Crystal & Space group & System & Theory & Remark & Work function Φ [eV] & lab value \\
\hline
(101) TlCu2Se2 surface & I4/mmm & 3.7 Å thick film & PBE & - & 5.10 & - \\
(0001) hcp Ag surface & - & 14.1 Å thick film & RPBE & - & 4.29 & Ag (Fm-3m): work function 4.26 eV (flagged relatively uncertain, photoemission) \\
(110) Mo surface & - & 6.7 Å thick film & r²SCAN+D3(BJ)-ATM+SOC & - & 4.71 & work function 4.95 eV ((110) face) \\
(100) CaN2 surface & I4/mmm & 8.9 Å thick film & LDA & - & 2.89 & - \\
(100) VTiO4 surface & P-42_1m & 6.8 Å thick film & PBEsol & - & 5.36 & - \\
(110) NiPtSi2 surface & Pmc2_1 & 8.8 Å thick film & PBEsol & - & 4.82 & - \\
(100) Al6Co surface & I4/mmm & 5.6 Å thick film & PBEsol & - & 4.21 & - \\
ZrTe2 & P-3m1 & sheet, 2 layers & LDA & - & 5.17 & - \\
(10-10) AlCo surface & R-3m & 3.9 Å thick film & PBEsol & - & 4.11 & - \\
HfZr3 & P63/mmc & (0001) surface, 10.2 Å film & PBEsol & - & 4.33 & - \\
(11-20) VTiZrN3 surface & P3m1 & 6.1 Å thick film & r²SCAN & - & 2.97 & - \\
(010) Ta3CN2 surface & Amm2 & 9.1 Å thick film & PBEsol & - & 4.48 & - \\
(001) ordered TiGe0.5Si1.5 surface & P2/c & 4.3 Å thick film & PBEsol & - & 4.03 & - \\
(11-20) hexagonal WO3 surface & P6/mmm & 4.9 Å thick film & PBEsol & - & 5.86 & WO3 (phase not stated): work function 6.7 eV (approximate, oxide layer formed on WSe2) \\
(0001) hexagonal NbSi2 surface & - & 11.0 Å thick film & vdW-DF-C09 & - & 4.01 & NbSi2 (P6222): work function 4.18 eV (298 K) \\
NbN & - & (11-20) surface slab, film thickness ~9 Å & PBE & - & 4.06 & - \\
(11-20) AlSrGeH surface & P3m1 & 6.4 Å thick film & PBEsol & - & 4.06 & - \\
Ru2CoSn & Fm-3m & (110) surface, 4.3 Å film & PBE & - & 4.54 & - \\
(10-10) AlNi surface & R-3m & 6.2 Å thick film & PBE & - & 4.43 & AlNi (Pm-3m): work function 4.8 eV (single crystal, (110) face) \\
(110) B2 W0.5Mo0.5 surface & - & 11.1 Å thick film & PBEsol & - & 4.72 & - \\
(001) orthorhombic PtGe surface & - & 12.1 Å thick film & PBEsol & - & 4.64 & - \\
(111) Fe surface & Fm-3m & 15.7 Å thick film & PBE & doubtful & 5.13 & Fe (bcc, Im-3m): work function 4.81 eV (single crystal, (111) face, photoemission) \\
graphite (C) & P63/mmc & sheet, 1 layer & HSEsol & doubtful & 4.35 & C (graphene, P63/mmc): work function 4.34 eV (monolayer, film) \\
(110) MoTi surface & C2/m & 6.9 Å thick film & PBE & - & 3.67 & - \\
(100) NiPdGe2 surface & Pmn2_1 & 3.5 Å thick film & PBEsol & - & 4.87 & - \\
Pt2Mo-type VNi2 & Immm & (001) surface, 7.5 Å film & PBE & - & 4.51 & - \\
(0001) Sn2Li5 surface & R-3m & 13.2 Å thick film & r²SCAN & - & 3.52 & - \\
Ga3N2As & I-4m2 & (100) surface, 3.5 Å film & PBE+D3 & - & 3.86 & - \\
(0001) Te-I surface & - & 9.9 Å thick film & HSE06 & - & 4.77 & Te (A8, P3121): work function 4.76 eV (photoelectric) \\
(100) TiAl3-type Pd3V surface & - & 5.7 Å thick film & WC & - & 4.52 & - \\
BaPb & Cmcm & (100) surface, 10.6 Å film & PBE & - & 2.69 & - \\
Pd2In3 & P-3m1 & (10-10) surface, 12.0 Å film & optB86b-vdW & - & 4.53 & - \\